{"formula": "cubic lanthanum aluminium oxide", "sg": "Pm3̄m", "case": "ε_biax = -1% in the (001) plane", "xc": "GW (G₀W₀@PBE)", "calculated band gap Eg [eV]": 4.6, "observed": "unstrained LaAlO3 (perovskite): band gap 5.6 eV (d-state bandgap)"}
{"formula": "Au5Sn", "sg": "R32", "case": "+3% shear strain between [0001] and [1-100]", "xc": "DFT (LDA)", "calculated band gap Eg [eV]": 0.0, "observed": "unstrained Au5Sn (R32): band gap 0 eV (a metal, no gap)"}
{"formula": "CrHfF6", "sg": "I4/mmm", "case": "at 6 GPa", "xc": "N12", "calculated band gap Eg [eV]": 0.2}
{"formula": "trigonal Cu₇MgS₅Se₃", "sg": "P3m1", "case": "ε_biax = +0.5% in the (0001) plane", "xc": "DFT-r2SCAN", "calculated band gap Eg [eV]": 0.0}
{"formula": "orthorhombic MoMg₃N₃", "sg": "Cmcm", "case": "ε_biax = -0.8% in the (001) plane", "xc": "DFT-HSE06", "calculated band gap Eg [eV]": 0.0}
{"formula": "Ti2TaC", "sg": "P63/mmc", "case": "at 15 GPa", "xc": "DFT-r2SCAN", "calculated band gap Eg [eV]": 0.0}
{"formula": "orthorhombic carborundum", "sg": "Pnnm", "xc": "mBJ", "calculated band gap Eg [eV]": 1.8, "observed": "SiC (6H, P63mc): band gap 2.86 eV (298 K, indirect)"}
{"formula": "RbKGe2H6", "sg": "Pm", "xc": "DFT-HSE06", "calculated band gap Eg [eV]": 3.2}
{"formula": "C4H9PO4S", "sg": "Pc", "case": "+3% uniaxial strain along [001], other dimensions held", "xc": "r2SCAN0", "calculated band gap Eg [eV]": 6.4}
{"formula": "orthorhombic Cu₃Pt₃Hf₂", "sg": "Pmmm", "xc": "DFT-PBEsol", "calculated band gap Eg [eV]": 0.0}
{"formula": "cubic BiHgBaNa", "sg": "F4̄3m", "case": "+1.5% biaxial (111) strain at constant perpendicular cell length", "xc": "GW (G₀W₀@r2SCAN)", "calculated band gap Eg [eV]": 1.2}
{"formula": "trigonal ordered Cd₀.₁₂₅Zn₀.₈₇₅S₀.₆₂₅Se₀.₃₇₅", "sg": "P3m1", "xc": "DFT-HSE06", "calculated band gap Eg [eV]": 2.4}
{"formula": "trigonal Ga₃B₅N₇P", "sg": "P3m1", "xc": "LAK", "calculated band gap Eg [eV]": 1.0}
{"formula": "trigonal Al₂TeO₆", "sg": "P3̄1m", "xc": "DFT-r2SCAN", "calculated band gap Eg [eV]": 2.5}
{"formula": "tetragonal PbMgP₂", "sg": "I4̄2d", "case": "+1.6% axial strain in the [001] direction", "xc": "r2SCANh", "calculated band gap Eg [eV]": 1.2}
{"formula": "tetragonal Pt₅CrAs", "sg": "P4/mmm", "xc": "DFT-r2SCAN", "calculated band gap Eg [eV]": 0.0}
{"formula": "tetragonal Ag₂LiMg₃", "sg": "P4/mmm", "xc": "WC", "calculated band gap Eg [eV]": 0.0}
{"formula": "cubic WPbCu₆Te₈", "sg": "F4̄3m", "xc": "CAM-B3LYP", "calculated band gap Eg [eV]": 2.1}
{"formula": "Fe3B", "sg": "I-42m", "case": "-3.6% biaxial strain in the (100) plane", "xc": "HISS", "calculated band gap Eg [eV]": 0.0}
{"formula": "tetragonal FeSb₂O₆", "sg": "P4₂/mnm", "xc": "DFT-r2SCAN", "calculated band gap Eg [eV]": 0.0}
{"formula": "HgTe", "sg": "P3221", "xc": "GW (G₀W₀@PBE)", "calculated band gap Eg [eV]": 0.9, "observed": "HgTe (zincblende, F-43m): band gap 0.0 eV (298 K, zero-gap, direct)"}
{"formula": "Ru6Cu2IrCo6", "sg": "Cm", "case": "+0.8% uniaxial strain along [001]", "xc": "DFT-HSE06", "remark": "not the ground state", "calculated band gap Eg [eV]": 0.0}
{"formula": "cubic CuPt₇", "sg": "Fm3̄m", "case": "under an applied pressure of 5 GPa", "xc": "DFT-r2SCAN", "calculated band gap Eg [eV]": 0.0}
{"formula": "monoclinic ordered GeSe₀.₂₅Te₀.₇₅", "sg": "Cm", "case": "ε_biax = -2.4% in the (001) plane", "xc": "SCAN", "calculated band gap Eg [eV]": 0.3}
{"formula": "tetragonal In₂Ba₃O₆", "sg": "I4/mmm", "case": "ε_biax = -2.4% in the (001) plane", "xc": "SCAN", "calculated band gap Eg [eV]": 1.4, "observed": "unstrained In2Ba3O6 (tetragonal, I4/mmm): band gap 2.8 eV (powder)"}
{"formula": "rhombohedral CsDySe₂", "sg": "R3̄m", "xc": "AM05+U", "remark": "doubtful: the run may have ended in a false, metastable or unconverged electronic or spin state", "calculated band gap Eg [eV]": 0.0}
{"formula": "tetragonal mercury selenogallate", "sg": "I4̄", "case": "keeping the HgGa₂S₄ lattice", "xc": "PBE0@PBE", "calculated band gap Eg [eV]": 2.6, "observed": "unstrained HgGa2Se4 (I-4): band gap 1.95 eV (300 K, unpolarized, optical absorption)"}
{"formula": "monoclinic Sr₂SiCN₄", "sg": "C2/m", "case": "ε_biax = -2.4% in the (001) plane", "xc": "DFT-r2SCAN", "calculated band gap Eg [eV]": 1.5}
{"formula": "orthorhombic CH₃Cl₃Sn", "sg": "Pnma", "case": "strained +1.2% in shear between [001] and [010]", "xc": "rVV10", "calculated band gap Eg [eV]": 3.2}
{"formula": "monoclinic ordered Hf₁.₅Zr₀.₅Ni₂GaSb", "sg": "C2", "case": "-2.4% axial strain in the [001] direction", "xc": "DFT-HSE06", "calculated band gap Eg [eV]": 0.6}
{"formula": "cubic H₈N₂ClF", "sg": "F4̄3m", "case": "under an applied pressure of 7.5 GPa", "xc": "DFT-HSE06", "calculated band gap Eg [eV]": 8.1}
{"formula": "orthorhombic CuHg₇", "sg": "Cmmm", "xc": "DFT-r2SCAN", "calculated band gap Eg [eV]": 0.0}